Computed values

When orthorhombic CeZrAs4 (space group Pmc21) is calculated with DFT-r2SCAN, the theoretical band gap is 0.0 eV.

When ZnVO2 (space group R-3m) is calculated with DFT-r2SCAN, the formation energy is -1.9 eV/atom.

We ran r2SCAN+U+rVV10 on MnNbI4 (space group P-3m1) and found that its largest atomic moment is 4.60 μB, its magnetisation is 0.00 T and its lead of parallel spins over the best other order is -70 meV per magnetic atom.

When Sr2MnNiSi2 (space group P4/nmm) is calculated with DFT-r2SCAN, the magnetic moment is 0.0 μB/atom.

When CrS (space group I4/m) is calculated with r2SCAN+rVV10, the density is 4.09 g/cm³, the energy above competing phases is 38 meV/atom and the cohesive energy is 4.28 eV/atom. Measurements on CrS (phase not stated) find a density of 4.1 g/cm³ and a cohesive energy of 824 kJ/mol (heats of formation).

We ran DFT-r2SCAN on LiIO3 (space group P63) and found that its bulk modulus is 36 GPa. Experiment gives it a bulk modulus of 39.2 GPa (powder).

We ran HSEsol on rhombohedral Cs2AgBiBr6 (space group R-3m) and found that its theoretical least direct gap is 1.80 eV, its theoretical band gap with spin-orbit coupling is 1.05 eV, its density is 4.91 g/cm³ and its energy above competing phases is 24 meV/atom. Experiment gives Cs2AgBiBr6 (Fm-3m) a smallest direct gap of 2.5 eV (film, optical absorption). Experiment gives Cs2AgBiBr6 (double perovskite, Fm-3m) a band gap of 1.95 eV.

We ran DFT-r2SCAN on tetragonal BaLaFe2O6 (space group P4/mmm) and found that its formation energy is -2.5 eV/atom.

When Mo5Te7Se3 (space group R3m) is calculated with r2SCAN+rVV10, the density is 7.40 g/cm³, the energy above competing phases is 26 meV/atom and the cohesive energy is 4.12 eV/atom.

When orthorhombic TlF (space group Pnma) is calculated with optB86b-vdW, the formation energy is -1.8 eV/atom. Measurements on TlF (Pbcm) find a formation enthalpy of -325 kJ/mol (298 K).

We ran r2SCAN+U on rhombohedral Sr2Ni3F12 (space group R-3) and found that its volume is 13 Å³/atom.

When hexagonal CsMnSb (space group P63/mmc) is calculated with r2SCAN+rVV10, the theoretical least direct gap is 0.94 eV.

We ran DFT-r2SCAN on orthorhombic Be2SiO4 (space group Pnnm) and found that its bulk modulus is 249 GPa. In experiments on Be2SiO4 (R-3), the bulk modulus is 201 GPa (high-pressure X-ray diffraction).

When KLaOs4P4 (space group Cmmm) is calculated with r2SCAN+rVV10, the formation energy is -0.6 eV/atom.

We ran DFT-PBE on triclinic Hf7O8N4 (space group P-1) and found that its volume is 12 Å³/atom.

When TaNSe (space group Pmmn) is calculated with DFT-r2SCAN, the density is 7.81 g/cm³ and the energy above competing phases is -13 meV/atom.

We ran DFT-r2SCAN on hexagonal ThMgCo4 (space group P63mc) and found that its largest atomic moment is 1.67 μB, its magnetisation is 0.69 T, its size of the spin polarisation at Fermi level is 32 % and its lead of parallel spins over the best other order is 15 meV per magnetic atom.

When tetragonal NaZnP (space group P4/nmm) is calculated with HSEsol, the volume is 18 Å³/atom.

When Np2Se4S (space group P42/nmc) is calculated with r2SCAN+rVV10, the density is 8.67 g/cm³, the energy above competing phases is -4 meV/atom, the cohesive energy is 4.86 eV/atom and the states at Fermi level is 0.75 per eV per atom.

When hexagonal HeLiBr (space group P63mc) is calculated with r2SCAN+rVV10, the magnetic moment is 0.0 μB/atom.

When tetragonal Na2PtH4 (space group I4/mmm) is calculated with HSE06 with spin-orbit coupling, the excess of the least direct gap over the band gap with spin-orbit coupling in HSE06 is 0.01 eV.

We ran DFT-r2SCAN on RhPdSi (space group Pnma) and found that its density is 9.54 g/cm³, its energy above competing phases is -7 meV/atom, its cohesive energy is 5.49 eV/atom and its states at Fermi level is 0.46 per eV per atom.

When NaB3O5 (space group Fdd2) is calculated with DFT-PBE, the volume is 14 Å³/atom. Experiment gives NaB3O5 (P21/c) a volume of 11.12 Å³/atom (diffraction).

We ran r2SCAN+rVV10 on sulvanite-type Cu3TaSe4 and found that its theoretical least direct gap is 2.17 eV.

We ran DFT-r2SCAN on monoclinic Li2VO3 (space group C2/m) and found that its volume is 8 Å³/atom.

We ran DFT-r2SCAN on hexagonal NiNb3S6 (space group P6322) and found that its volume is 17 Å³/atom. In the lab, it shows a volume of 17.12 Å³/atom (diffraction).

We ran DFT-r2SCAN on orthorhombic VRh2Pd2 (space group Cmmm) and found that its volume is 14 Å³/atom.

We ran DFT-r2SCAN on hexagonal Sr2NiSi (space group P63/mmc) and found that its density is 3.56 g/cm³, its energy above competing phases is 45 meV/atom, its cohesive energy is 3.60 eV/atom and its states at Fermi level is 1.00 per eV per atom.

We ran DFT-PBE on cubic HgF3 (space group Pm-3m) and found that its density is 5.34 g/cm³, its energy above competing phases is -62 meV/atom, its cohesive energy is 2.02 eV/atom and its states at Fermi level is 0.26 per eV per atom.

When trigonal Cs4BiO3I (space group P3m1) is calculated with r2SCANh, the formation energy is -1.5 eV/atom.

We ran DFT-PBE on cubic K2NaOsO6 (space group Fm-3m) and found that its magnetic moment is 0.1 μB/atom.

When BaNiF6 (space group R-3) is calculated with r2SCAN+rVV10, the theoretical band gap is 2.3 eV.